First-principles data

GeO (Pmma); r²SCAN+rVV10; V/N 17.2 Å^3/atom
CaBi$_{2}$ZrO$_{6}$ (P$\bar{6}$m2); SevenNet-l3i5 (machine-learned potential); V/N 16.2 Å^3/atom
Ti$_{2}$Sn$_{2}$SSe$_{7}$ (P3m1); r²SCAN+D3(BJ); V/N 23.5 Å^3/atom
Cu$_{4}$Zn$_{2}$SiGeS$_{8}$ (C2), +3% uniaxial strain along [010]; DFT (r2SCAN); V/N 18.4 Å^3/atom
Cr$_{2}$GaC MAX phase, -1% biaxial strain in the (0001) plane; PET-MAD-S 1.6 (machine-learned potential); V/N 10.7 Å^3/atom
SrPtAl2 (P21/m); hybrid DFT (HSE06); V/N 22.3 Å^3/atom
In$_{3}$Al$_{2}$N$_{2}$Sb$_{3}$ (R3m); MACE-MPA-0 (machine-learned potential); V/N 24.8 Å^3/atom
Hf$_{3}$IrPdIn$_{3}$ (P$\bar{6}$), +2% biaxial strain in the (11-20) plane; DFT (PBEsol); V/N 19.9 Å^3/atom
antiperovskite Ba3SnO (Pm-3m), -1.5% biaxial strain in the (001) plane; WC; V/N 30.8 Å^3/atom [experimental value: unstrained Ba3SnO (Pm-3m): volume = 32.34 Å³/atom (diffraction)]
FeGaAl (Pmmm); MACE-MPA-0 (machine-learned potential); V/N 15.2 Å^3/atom
TiAlMo5 (Fmm2), at 6 GPa; hybrid DFT (HSE06); V/N 15.0 Å^3/atom
Ru3PtNi2 (P3m1); SevenNet-l3i5 (machine-learned potential); V/N 13.6 Å^3/atom
BaSiF$_{6}$ (R$\bar{3}$); DFT (r2SCAN); V/N 13.5 Å^3/atom [experimental value: BaSiF6 (R-3m): volume = 13.08 Å³/atom (diffraction)]
MgNi2Al (P4/mmm); hybrid DFT (HSE06); V/N 12.8 Å^3/atom
TiSiGe (Fdd2), +3% uniaxial strain along [100]; DFT (PBEsol); V/N 15.0 Å^3/atom
1T-PtS2 (P-3m1); DFT (LDA) (remark: doubtful: it relaxed to a cell whose proportions differ from the given one's by over 8%); V/N 16.6 Å^3/atom [experimental value: volume = 18.26 Å³/atom (diffraction)]
Hf3BN2 (Immm); PET-OMAD-S (machine-learned potential); V/N 12.1 Å^3/atom
Lu$_{2}$Co$_{3}$NiSi$_{4}$ (I2$_{1}$2$_{1}$2$_{1}$); DFT (r2SCAN); V/N 14.0 Å^3/atom
Hf2ZrN2 (R3m); DFT (LDA); V/N 13.4 Å^3/atom
MnAl$_{6}$Si$_{2}$ (P$\bar{6}$2m); DFT (PBEsol); V/N 15.1 Å^3/atom
GeSnSSe (Pmm2); r²SCAN+rVV10; V/N 23.3 Å^3/atom
MgZrPdCd (F-43m); DFT (r2SCAN); V/N 18.8 Å^3/atom
Nb3IrPdIn3 (P-6); SevenNet-l3i5 (machine-learned potential); V/N 18.8 Å^3/atom
ZnTa$_{2}$O$_{6}$ (C2), -1.2% biaxial strain in the (001) plane; DFT (r2SCAN); V/N 12.3 Å^3/atom [experimental value: unstrained ZnTa2O6 (Pbcn): volume = 11.32 Å³/atom (diffraction)]